Calculated properties

formula	space group	case	experiment	theory	remark	result
Nb1 O4 Tb1	C2/m	-	-	DFT-r2SCAN	-	D_calc 5.67 g/cm3; energy relative to competing phases 123 meV/atom
Ca2 Mo1 O6 Ta1	P21/c	-	-	DFT-r2SCAN	-	E_form -2.97 eV per atom
Li2 Ni1 O4 Pt1	P2/m	-	-	DFT-HSE06	-	calculated min. direct gap 2.91 eV; D_calc 7.40 g/cm3
Ag2 Cu2 Ho1 Mg3	Pn-3m	no spin	-	DFT-r2SCAN	-	E_form -0.07 eV per atom
Hg1 Na2 S2	I4/mmm	-	-	r²SCAN+rVV10	-	E_form -0.89 eV per atom
Fe2 Li3 O5	C2/m	-	-	r²SCAN+U	the magnetic order is undecided	maximum local magnetic moment 3.70 μB; magnetization 1.21 T; abs(P(E_F)) 100 %; energetic preference for ferromagnetism over the lowest-lying alternative ordering 3 meV per magnetic atom
S1 Te2 Zn3	I-4m2	-	-	r²SCAN+rVV10	-	D_calc 5.36 g/cm3; energy relative to competing phases 52 meV/atom; cohesive energy 2.82 eV per atom
Cr1 Nb1 O6 Ra2	Fm-3m	-	-	r²SCAN+U	-	volume 13.6 Å3/atom
Rb1 S2 Y1	P-6m2	-	Rb1 S2 Y1 (R-3m): volume = 26.95 Å³/atom (302 K, diffraction)	DFT-HSE06	-	volume 27.5 Å3/atom
Ba2 Ga1 O6 U1	Fm-3m	-	-	r²SCAN+U	-	maximum local magnetic moment 0.89 μB; magnetization 0.00 T; energetic preference for ferromagnetism over the lowest-lying alternative ordering -1 meV per magnetic atom
Al1 F4 K1	P4/mmm	-	-	r²SCAN, harmonic	-	min. optical phonon freq. at Γ (DFT-r2SCAN, neg. if imag.) -78 cm-1; largest vibrational wavenumber at the Brillouin-zone centre (r2SCAN, LO shift omitted) 707 cm-1; ω_min at cell-doubling q-points (r2SCAN, negative if imaginary) -105 cm-1; phonon ω_min (r2SCAN, negative if imaginary, else 0) -105 cm-1; phonon cutoff frequency from r2SCAN 793 cm-1
As1 Cs2 I6 Tl1	Fm-3m	-	-	r²SCAN+rVV10	-	E_form -0.94 eV per atom